First-principles data

| compound | space group | system | method | calculated energy gap [eV] | experiment |
|---|---|---|---|---|---|
| 4H-silicon carbide | - | under biaxial strain of -1.5% in the (0001) plane | HSE06@PBE | 3.08 | unstrained SiC (4H, P63mc): band gap 3.2 eV (indirect) |
| intermetallic MoRu | P-6m2, no. 187 | P = 2.5 GPa | LDA | 0.00 | Mo0.5Ru0.5 (alloy) at ambient pressure: band gap 0 eV (a metal, no gap) |
| SnSiO4 | F222 | -2% biaxial strain in the (001) plane | HSE06@PBE | 4.16 | - |
| stannite-type Cu<sub>2</sub>HgGeS<sub>4</sub> | - | [110] axis strained uniaxially by +2.25% | mBJ | 0.49 | unstrained Cu2HgGeS4 (high-temperature orthorhombic, Pmn21): band gap 1.6 eV |
| MgBe2Zn3Se6 | P31m | - | PBE | 2.30 | - |
| boron arsenide | P-6m2, no. 187 | - | HSE06@PBE | 0.90 | BAs (cubic (zinc blende), F-43m): band gap 1.82 eV (single crystal, 300 K, UV-visible absorption) |
| ordered ZnSe<sub>0.5</sub>Te<sub>0.5</sub> | R3m, no. 160 | - | HSEsol | 1.31 | ZnSe0.5Te0.5 (alloy, F-43m): band gap 2.3 eV |
| In2SbAs | Pmm2 | - | HSE06 | 0.00 | InAs0.50Sb0.50 (alloy, zinc blende, F-43m): band gap 0.11 eV (film, 5 K, magneto-infrared transmission) |
| ordered Hg<sub>0.5</sub>Zn<sub>0.5</sub>Se | P3m1, no. 156 | - | LAK | 0.60 | - |
| SbTe | P-3m1 | - | LDA (VWN) | 0.00 | - |
| MnPtNi2 | Pmm2 | +2% biaxial strain in the (001) plane, other dimensions held | LDA | 0.00 | - |
| barium strontium platinum oxide BaSrPt<sub>2</sub>O<sub>6</sub> | P-6m2, no. 187 | - | PBEsol | 1.62 | - |
| beta-cesium chloride | - | [111] axis strained uniaxially by -1% | HSE06@PBE | 6.29 | unstrained CsCl (Pm-3m): band gap 8.2 eV |
| bismuth antimonide | P2<sub>1</sub>/m, no. 11 | - | PBE | 0.00 | - |
| Hf3ZrSe8 | Pmm2 | - | HSE06@PBE | 1.00 | - |
| AlGaAs2 | P-4m2 | on the lattice of AlGaP2 | PBEsol+D3 | 1.25 | - |